DFT results

compound	symmetry	case	observed	theory	remark	result
In₄N₂PSb	Amm2	S_Sb defect, 1 in 4	-	HSE06	-	density of states within about 0.4 eV of the Fermi level 0.082 states/eV per atom
RuIr₃O₈	Immm	-	-	PBEsol	-	bulk modulus 297 GPa
Tl₃Rb₃Cl₂Br₄	Cm	-	-	LDA	doubtful: it includes the strain energy of another functional's geometry	formation energy -1.5 eV/atom
In₂Y₃La	Pmc2₁	-	-	PBEsol	-	volume 28 Å³/atom
Ta₂PtTe₆	C2/m	-	-	rVV10	-	formation energy -0.2 eV/atom
Cu₂Ca₃O₅	Immm	-	-	r2SCAN	-	density of states within about 0.4 eV of the Fermi level 0.186 states/eV per atom
Cd₇MgS₄Se₄	P1	In_Cd defect (site 2 of 7), 1 in 14	-	PBEsol	-	substitution energy 0.8 eV
ZrBrCl	-	sheet	-	r2SCAN	doubtful	electron affinity 3.1 eV
InZnAgPd	F-43m	(110) face, 4.5 Å film	-	r2SCAN	-	mean distance to the nearest neighbour 2.662 Å; distance between the film's outermost nuclei 2.842 Å; shortest distance between two atoms 2.573 Å
HfTaSi	I4/mmm	(001) surface, 21.7 Å film	-	r2SCAN	-	work function 3.2 eV
MoW₂NbTe₈	Pmm2	I_Te defect (next to 1 Nb and 2 W), 1 in 16	-	SCAN	doubtful: it includes the strain energy of another functional's geometry	substitution energy -0.1 eV
CdAg₂SiSe₃Te	Cm	Hg_Cd defect, 1 in 4	-	LDA	doubtful: it includes the strain energy of another functional's geometry	substitution energy 0.6 eV
Hf2NbTe6	C2/m	sheet, 2 layers	-	r2SCAN	-	work function 4.8 eV
TeSe₂	-	P_Se defect in a sheet, 1 in 24	-	PBEsol	-	substitution energy 0.9 eV
Sn₃Cu₄Au	Pmm2	neutral Va_Sn defect (site 1 of 3), 32-atom cell	-	HSEsol	-	density of states within about 0.4 eV of the Fermi level 0.352 states/eV per atom
Pd₂V	Immm	(100) face, 12.1 Å film	-	PBEsol	-	work function 4.5 eV
AlB2-type ZrB₂	P6/mmm	Ce_Zr defect, 1 in 8	-	PBEsol+SOC	-	density of states within about 0.4 eV of the Fermi level 0.286 states/eV per atom
Na2ZnPH	P21/m	-	-	vdW-DF3-opt1	-	computed smallest direct gap 1.491 eV
NbAlO₄	P2	-	-	r2SCAN	-	lattice constant a 5.922 Å; lattice constant b 5.336 Å; lattice constant c 9.623 Å
CsTlF2	C2/m	(010) surface, 8.3 Å film	-	r2SCAN+D4	doubtful: it includes the strain energy of another functional's geometry	surface energy 0.2 J/m2
Ga₂In₂Te₃S₃	Cm	-	-	r2SCAN+D3(BJ)	-	formation energy -0.6 eV/atom
Sr3Mg4Au4	Immm	Li substituting for Au (9-fold site), 1 in 12	-	LDA	-	density of states within about 0.4 eV of the Fermi level 0.500 states/eV per atom
Ti₄C₃N	Pm-3m	neutral Va_Ti defect (next to 6 C), 32-atom cell	-	PBEsol	-	density of states within about 0.4 eV of the Fermi level 0.275 states/eV per atom
SnTa₂Se₄	Imm2	(100) face, 6.8 Å film	-	PBEsol	-	work function 4.3 eV
scheelite-type VLuO₄	-	(101) face, 9.0 Å film	bulk VLuO4 (I41/amd): band gap = 3.76 eV (optical absorption)	HSE06	-	computed band gap 4.7 eV
Pd2AuSnSb	P3m1	Al substituting for Sn, 1 in 6	-	optB88-vdW	-	density of states within about 0.4 eV of the Fermi level 0.389 states/eV per atom
N₂S₃Cl₂	P2₁	-	-	PET-MAD-S 1.6+D3(BJ) (machine-learned potential)	doubtful: it relaxed to a cell whose proportions differ from the given one's by over 8%	volume 21 Å³/atom
Al5P3Sb2	Imm2	(100) surface, 4.1 Å film	-	HISS	-	electron affinity 3.5 eV
RaAg2SnS4	I222	(010) surface, 3.6 Å film	-	r2SCAN	-	electron affinity 3.6 eV
CoIr₃Si₂	Pmc2₁	neutral Va_Ir defect (next to 8 Ir and 5 Si), 24-atom cell, from the pure elements	-	OFR2	doubtful: it includes the strain energy of another functional's geometry	formation energy 1.0 eV
In₇N₆As	P1	neutral Va_In defect (site 1 of 7), 28-atom cell, from the pure elements	-	LDA	doubtful: it includes the strain energy of another functional's geometry	formation energy 2.0 eV
Pt₃Ca₄	R-3m	-	-	r2SCAN	-	volume 24 Å³/atom